With DFT-r2SCAN, we obtain for LiSc2Cl6 in C2/c, no. 15 an average volume per atom of 24.0 A^3/atom.
Calculations on BiIrOS2 in Pnma, no. 62 with r²SCAN+D4 yield a net spin moment of 0.00 μ_B/atom.
With DFT-r2SCAN, we obtain for Zr6Sb2As in P-62m a formation energy from the elements of -0.84 eV/atom.
Calculations on Cs2MgBr4 in I4/mmm with r²SCAN+rVV10 yield a volumetric mass density of 4.03 g/cc, a formation energy with respect to competing phases of 14 meV atom⁻¹ and an E_coh of 3.27 eV/atom.
With DFT-r2SCAN, we obtain for FeNi4 in P63/mmc, no. 194 a volumetric mass density of 8.97 g/cc, a formation energy with respect to competing phases of 98 meV atom⁻¹, an E_coh of 4.66 eV/atom and a density of states at the Fermi level of 1.06 per eV per atom. Experimentally, Fe0.2Ni0.8 (alloy, fcc, Fm-3m) has a density of 8.65 g/cm³ (298 K).
Calculations on CsCo(CO3)2 in R-3, no. 148 with DFT-r2SCAN yield a calculated energy gap of 2.14 eV.
Calculations on UCuP2 in I4/mmm, no. 139 with DFT-PBE yield a maximum magnetic moment on an individual atom of 1.61 Bohr magnetons, a magnetization of 0.33 T, a magnitude of the spin polarization at the Fermi level of 74 % and an energy gain of the FM state over the most stable alternative spin configuration of 18 meV per magnetic atom. Experimentally, it has a saturation moment per atom of 0.245 μB (single crystal, magnetisation).
With DFT-r2SCAN, we obtain for SrMnSbAs in Imm2 a maximum magnetic moment on an individual atom of 4.01 Bohr magnetons, a magnetization of 0.00 T, a magnitude of the spin polarization at the Fermi level of 0.0 % and an energy gain of the FM state over the most stable alternative spin configuration of -390 meV per magnetic atom.
With an optimally tuned hybrid (PBE-based), we obtain for LiSrAlF6 in F-43m an optimally tuned αSR of 47.2 % and a spread of the WF selected for tuning of 0.57 Å².
Calculations on CsIF8 in I4mm, no. 107 with DFT-r2SCAN yield an average volume per atom of 17.2 A^3/atom.
Calculations on NaMn2N3 in Cmc21 with DFT-r2SCAN yield a volumetric mass density of 3.98 g/cc, a formation energy with respect to competing phases of 97 meV atom⁻¹, an E_coh of 4.01 eV/atom and a density of states at the Fermi level of 0.26 per eV per atom.
With DFT-HSE06, we obtain for Mn2O3 in R-3, no. 148 an electronic band gap at the HSE06 level of 2.33 eV. As measured, Mn2O3 (ζ, perovskite, P-1) has a band gap of 0.45 eV (direct).
With DFT-r2SCAN, we obtain for RbKMn2N2 in P4mm, no. 99 an average volume per atom of 26.2 A^3/atom.
With DFT-HSE06, we obtain for LiTiPtGa in F-43m a calculated min. direct gap of 2.20 eV.
With DFT-PBE, we obtain for YNiB in P63/mmc, no. 194 a volumetric mass density of 5.91 g/cc, a formation energy with respect to competing phases of 148 meV atom⁻¹, an E_coh of 5.45 eV/atom and a density of states at the Fermi level of 0.93 per eV per atom.
With r²SCAN+rVV10, we obtain for Cs2Mn7As4Te2 in Fmm2, no. 42 a volumetric mass density of 5.18 g/cc, a formation energy with respect to competing phases of 11 meV atom⁻¹ and an E_coh of 3.52 eV/atom.
Calculations on NaMoSe2 in P-1, no. 2 (spin-unpolarized) with DFT-r2SCAN yield a formation energy from the elements of -0.86 eV/atom.
Calculations on TaIr in Pm-3m, no. 221 with DFT-r2SCAN yield an average volume per atom of 16.3 A^3/atom. When TaIr (Pmma) is measured, the volume is 15.47 Å³/atom (diffraction).
Calculations on Y2Mg4Ga2Si in Pm, no. 6 with DFT-r2SCAN yield a calculated energy gap of 0.00 eV.
With DFT-r2SCAN, we obtain for KNaS2 in P63/mmc, no. 194 a formation energy from the elements of -1.06 eV/atom.
Calculations on Ni3Zn in P63/mmc, no. 194 with DFT-r2SCAN yield an average volume per atom of 11.0 A^3/atom.
Calculations on K4EuMgTe4 in I222, no. 23 with DFT-PBE yield a volumetric mass density of 3.29 g/cc, a formation energy with respect to competing phases of 61 meV atom⁻¹ and an E_coh of 2.77 eV/atom.
Calculations on Mn3NiSb2 in P4/nmm, no. 129 with DFT-r2SCAN yield a formation energy from the elements of -0.21 eV/atom.
Calculations on CdAl2Se4 in R-3m with DFT-HSE06 yield a calculated min. direct gap of 1.48 eV. As measured, CdAl2Se4 (I-4) has a band gap of 3.08 eV (13 K, optical energy gap).